Calculated properties

Crystal & Space group & Case & experiment & Functional & Result \\
\hline
Sc$_{2}$Sb & No. 129 & - & - & r2SCAN & width of the spectral range with hyperbolic behavior 0.00 eV; C* (CIE L*C*h) 9; L* value 66; colour coordinate a* 9; b* value -2; minimum ħω_p over polarizations 1.66 eV \\
Ga$_{12}$BaO$_{19}$ & No. 186 & - & - & r2SCAN & average volume per atom 10.5 Å³ per atom \\
Au$_{2}$BaK & No. 225 & - & - & PBEsol & calculated density 8.12 g/cm3; DOS at E$_{F}$ 0.62 per eV per atom \\
La2SnS4 & I-42d & - & - & HSE06 with spin-orbit coupling & HSE06 direct–fundamental gap difference including SOC 0.44 eV; HSE06 band gap reduction due to spin-orbit coupling 0.03 eV \\
TaCaO$_{2}$N & No. 26 & - & - & r2SCAN & high-frequency dielectric constant ε$_{∞}$ (r2SCAN) 6.09 \\
TaHgS$_{2}$ & No. 26 & - & - & rev-vdW-DF2 & calculated density 8.44 g/cm3; DOS at E$_{F}$ 0.49 per eV per atom \\
RhBaH$_{2}$ & No. 123 & - & - & r2SCAN & intrinsic (phonon-limited) resistivity along the easy transport direction at 300 K 4.22 μΩ cm; resistivity anisotropy ρ$_{max}$/ρ$_{min}$ 5.42; Ziman resistivity ρ$_{e}$-ph at T = 77 K (r²SCAN) 0.82 μΩ cm; r2SCAN phonon-limited TCR at 300 K 0.59 % per K; Drude relaxation time at 300 K (r2SCAN) 33.3 fs; Drude plasma frequency calculated with r2SCAN 5.03 eV \\
W$_{2}$AlRbO$_{8}$ & No. 164 & - & - & r2SCAN & average volume per atom 16.8 Å³ per atom \\
PaSb$_{2}$ & No. 129 & - & - & r2SCAN & average volume per atom 27.6 Å³ per atom \\
LiAgTe & P4/nmm & - & - & PBEsol & degree of cancellation of the positive part of the thermal expansion by negative-γ phonon modes at 300 K with the PBEsol functional 0.0 % \\
AlInO$_{3}$ & No. 161 & - & - & r2SCAN & formation enthalpy -2.52 eV/atom \\
YScS3 & Pnma & - & YScS3 (orthorhombic, Pna21): density 3.63 g/cm³ (single crystal, X-ray density) & r2SCAN & calculated density 3.59 g/cm3; decomposition energy (negative if stable) 11 meV atom⁻¹; cohesive energy of the solid 5.70 eV/atom \\
CrCl3 & P63/mcm & - & - & r²SCAN+rVV10 & maximum eigenvalue of the hole effective-mass tensor 15.18 m_e; splitting between the top two valence bands at the VBM 0.00 eV; smallest splitting between the lowest and next conduction bands near the conduction band minimum 0.00 eV; minimum splitting between the top two valence bands near the VBM 0.00 eV \\
SnAs$_{2}$Te$_{3}$I$_{2}$ & No. 166 & - & - & r²SCAN+rVV10 & average volume per atom 32.3 Å³ per atom \\
BaHCl & P4/nmm & - & - & HSE06 & computed E$_{g}$^dir 4.52 eV \\
Mo$_{5}$VK$_{2}$S$_{6}$ & No. 6 & - & - & r²SCAN+rVV10 & plasma frequency anisotropy ω$_{p}$,max/ω$_{p}$,mid 10.9 \\
CdBaTe$_{2}$ & No. 140 & - & - & r²SCAN+rVV10 & total magnetic moment per atom 0.00 μB per atom \\
LuLiO$_{2}$ & No. 141 & - & - & r2SCAN & formation enthalpy -3.16 eV/atom \\
Mg$_{2}$Li$_{2}$O$_{3}$ & No. 164 & - & - & HSE06 & computed energy band gap 6.11 eV \\
AuSe$_{6}$Br$_{2}$ & No. 2 & - & - & r2SCAN & transport spin polarization (negative if minority spins dominate) 0.0 %; smallest principal plasma frequency 0.66 eV; ħω_p,max (r2SCAN) 2.76 eV; ρλ 41.1 10⁻¹⁶ Ω m²; ρ$_{0λ}$ along the optimal transport axis 19.7 10⁻¹⁶ Ω m²; resistivity × electron MFP, worst axis 186.6 10⁻¹⁶ Ω m² \\
Ca$_{3}$PN & No. 167 & - & - & r2SCAN & low-frequency dielectric constant 29.7 \\
Ga2SnBr4 & C2/m & - & - & r2SCAN & high-frequency dielectric constant ε$_{∞}$ (r2SCAN) 6.73 \\
HfBa$_{3}$S$_{5}$ & No. 140 & - & - & r²SCAN+rVV10 with independent particles and HSE06's gap, at 589 nm & double refraction at 589 nm (if that is longer than the direct-gap wavelength) 0.149; real part of the refractive index at 589 nm (provided the direct gap exceeds the photon energy) 2.60 \\
SnAgPr & No. 186 & - & - & r²SCAN, at 300 K with vibrations & equilibrium volume at 300 K (r2SCAN + phonons) 26.20 Å³ per atom \\
α-ZnP2O6 & C2/c & - & - & r2SCAN & low-frequency dielectric constant 6.8 \\
AgYSe$_{2}$ & No. 156 & - & - & HSE06 & average volume per atom 26.6 Å³ per atom \\
Al$_{3}$GaBa & No. 107 & wavelength: 250, thickness: 10 & - & PBEsol, from the optical spectrum & intraband plasma energy ħω_p 3.71 eV \\
UCs$_{4}$O$_{5}$ & No. 79 & - & - & r2SCAN & average volume per atom 24.4 Å³ per atom \\
CoRe$_{6}$Ge & No. 187 & - & - & r2SCAN & formation enthalpy 0.13 eV/atom \\
Au$_{3}$BaGe & No. 99 & - & - & r²SCAN with spin-orbit coupling & average spin splitting at the Fermi level (r2SCAN) 133 meV \\
SrNb2O6 & Pmc21 & - & SrNb2O6 (P21/c): band gap 4.18 eV (powder, UV-vis diffuse reflectance absorption edge) & r2SCAN & computed energy band gap 2.46 eV \\
orthorhombic BeSiN2 & Pna21 & - & - & HSE06 & computed energy band gap 6.50 eV \\